Computed values

M-YTaO4 (C2/c, no. 15), +2% strain applied along the [100] axis; GGA-PBEsol; volume 12.2 Å^3/atom [expt.: unstrained YTaO4 (P2/c): volume 12.21 Å³/atom (diffraction)]
monoclinic MgSiPAs (Cc, no. 9); rMS-RPBEl; volume 22.6 Å^3/atom
tetragonal LaPd3Si (P4mm, no. 99); GGA-PBEsol; volume 18.3 Å^3/atom
tetragonal Ga4P2AsSb (P-4m2, no. 115); PET-OMat-S (machine-learned potential); volume 23.7 Å^3/atom
BaMgAg2 (R-3m); GGA-PBEsol; volume 27.4 Å^3/atom
orthorhombic SiWO5 (Amm2, no. 38); GGA-PBEsol; volume 11.4 Å^3/atom
orthorhombic KLi2As (Pmmn, no. 59); rVV10; volume 23.4 Å^3/atom
Ti3Pt (Pm-3n), -2% biaxial strain in the (111) plane; r²SCAN; volume 15.5 Å^3/atom [expt.: unstrained Ti3Pt (Pm-3n): volume 15.91 Å³/atom (diffraction)]
monoclinic ordered Cd0.5Zn0.5Se (Cm, no. 8); PET-OMAD-S (machine-learned potential); volume 25.1 Å^3/atom
orthorhombic Ba4SbCl5 (Immm, no. 71); GGA-PBEsol; volume 36.5 Å^3/atom
trigonal HfTi2GeC4 (P3m1, no. 156); SevenNet-0 (machine-learned potential) (remark: doubtful: it relaxed to a cell whose proportions differ from the given one's by over 8%); volume 13.3 Å^3/atom
orthorhombic Mg2LaPd2 (Fmmm, no. 69); PET-MAD-S 1.6 (machine-learned potential); volume 21.4 Å^3/atom
tetragonal Zr8LiPdAg2 (I4/mmm, no. 139); PET-OMat-S (machine-learned potential); volume 20.9 Å^3/atom
tetragonal MgTaPd6 (P4/mmm, no. 123); LAK; volume 16.3 Å^3/atom
hexagonal Cu5Si (P-62m, no. 189), -2% strain applied along the [11-20] axis; GGA-PBEsol; volume 11.4 Å^3/atom
BaAl2O4 (Ama2), +1% biaxial strain in the (001) plane; GGA-PBEsol; volume 14.9 Å^3/atom [expt.: unstrained BaAl2O4 (P6322): volume 14.88 Å³/atom (diffraction)]
rhombohedral Ti3NbC2 (R-3m, no. 166); HSE; volume 13.3 Å^3/atom
orthorhombic In4GaAs4P (Imm2, no. 44); r²SCAN; volume 26.7 Å^3/atom
tetragonal MgCuPd2 (P4/mmm, no. 123); HSE; volume 14.4 Å^3/atom
orthorhombic Al3B2As5 (Imm2, no. 44), biaxially strained by +1.5% in the (100) plane; PET-MAD-S 1.6+D3(BJ) (machine-learned potential); volume 19.1 Å^3/atom
orthorhombic BaMgAl3 (F222, no. 22); LDA; volume 23.8 Å^3/atom
tetragonal CoNi2Ga (P4/mmm, no. 123), -2% strain applied along the [001] axis; MACE-MPA-0 (machine-learned potential); volume 11.5 Å^3/atom
tetragonal Mg2HfRh4In (P4/mmm, no. 123); r²SCAN; volume 15.7 Å^3/atom
cubic Hf2RuCu (Fm-3m, no. 225); AM05; volume 16.4 Å^3/atom
tetragonal Mg3SnSe4 (P4/mmm, no. 123); HSE; volume 22.5 Å^3/atom
rhombohedral VNbCN (R-3m, no. 166); r²SCAN; volume 10.0 Å^3/atom
B4P2AsSb (P-4m2); PET-MAD-S 1.6 (machine-learned potential); volume 13.6 Å^3/atom
monoclinic ordered SiSe1.5S0.5 (C2, no. 5); r²SCAN; volume 25.4 Å^3/atom
TaV2N3 (R32); r²SCAN+SOC; volume 9.3 Å^3/atom
tetragonal Y3Zn2In (P4/mmm, no. 123); SevenNet-0 (machine-learned potential); volume 24.2 Å^3/atom
trigonal KNaAg2Se2 (P-3m1, no. 164); PET-OMAD-S (machine-learned potential); volume 24.0 Å^3/atom
orthorhombic MgB2C2 (Pnnm, no. 58); GGA-PBEsol; volume 9.2 Å^3/atom